First-principles data

We ran r2SCAN+U on VOF2 (P1) and found that its volume magnetization μ0M is 0.23 T.
When tetragonal Ag2BaO2 (I4_1/amd) is calculated with DFT-r2SCAN, the elastic stiffness C11 is 84.7 GPa, the elastic stiffness C12 is 33.8 GPa, the elastic stiffness C13 is 63.8 GPa, the elastic stiffness C33 is 173 GPa, the elastic stiffness C44 is 18.1 GPa and the elastic stiffness C66 is 15.4 GPa.
When tetragonal K2Nb2O7Ra (I4/mmm) is calculated with DFT-r2SCAN, the E_hull is 0.0 meV per atom, the cohesive energy Ec is 5.82 eV/atom, the mass density is 5.55 g/cm3 and the energy of formation including the spin-orbit interaction is -2.823 eV/atom.
When orthorhombic Br3Ca2Cl4Rb3 (Immm) is calculated with r2SCAN+rVV10, the volume per atom is 34 A^3/atom.
We ran DFT-r2SCAN on PtGaF6 (P-1) and found that its Pt-projected spin moment magnitude from a calculation with spin-orbit coupling is 0.55 μB.
When tetragonal CMgMn2Ru (P4/mmm) is calculated with DFT-r2SCAN, the C_abs/V of a small sphere in water (400–700 nm) is 16 μm²/μm³ and the C_abs/V of a small sphere in water (700–1350 nm) is 5.6 μm²/μm³.
We ran DFT-r2SCAN on monoclinic Ga3Rh7 (C2/m) and found that its occupation n_4d per Rh atom is 8.3, its centre of gravity of the occupied Rh 4d states with respect to the Fermi energy is -2.60 eV, its occupation n_4s per Ga atom is 1.1, its centre of gravity of the occupied Ga 4s states with respect to the Fermi energy is -7.37 eV, its occupation n_4p per Ga atom is 2.1 and its centre of gravity of the occupied Ga 4p states with respect to the Fermi energy is -3.91 eV.
When tetragonal Ba2F6Mg (I4/mmm) is calculated with DFT-r2SCAN, the energy separation between the two highest valence bands is 0.00 eV.
We ran r2SCAN+rVV10 on BiHgN (P-1) and found that its mean Bader basin volume V_Bader of Bi is 35.7 Å^3, its mean Bader basin volume V_Bader of Hg is 31.0 Å^3 and its mean Bader basin volume V_Bader of N is 18.2 Å^3.
When orthorhombic Cd2F5Rb (Immm) is calculated with r2SCAN shifted to the HSE06 gap, the index of refraction along a at a wavelength of 589 nm is 1.55, the index of refraction along b at a wavelength of 589 nm is 1.56 and the refractive index along the c axis at 589 nm is 1.56.
When the 99Ru Mössbauer resonance in tetragonal Ru3Si5Y2 (P4/mnc) is calculated with DFT-r2SCAN, the average isomer shift relative to Ru metal is -0.31 mm/s.
We ran DFT-r2SCAN on orthorhombic Ca3Ge3In2 (Cmcm) and found that its reflectivity at 450 nm is 56 %, its reflectivity at 550 nm is 57 %, its reflectivity at 633 nm is 53 % and its reflectivity at 650 nm is 52 %.
When cubic In4LaY (F-43m) is calculated with DFT-r2SCAN, the average Bader charge of La is 1.16 e, the average Bader charge of Y is 1.41 e and the average Bader charge of In is -0.64 e.
We ran r2SCAN+rVV10 on triclinic C18H14MnN8O4 (P-1) and found that its volume per atom is 11 A^3/atom. As measured, it has a volume of 12.49 Å³/atom (298 K, diffraction).
We ran r2SCAN shifted to the HSE06 gap on SrAmO4 (Pbcm) and found that its refractive index in the long-wavelength limit is 2.32, its high-frequency dielectric constant is 5.38, its refractive index at a wavelength of 589 nm is 2.75, its optical birefringence (λ → ∞) is 0.111, its optical anisotropy Δn (589 nm) is 0.620 and its absorption threshold for vertical transitions at α = 1 μm⁻¹ is 1.86 eV.
We ran DFT-r2SCAN on orthorhombic Nb5Ti (Cmmm) and found that its average Bader charge of Ti is 0.92 e and its average Bader charge of Nb is -0.18 e.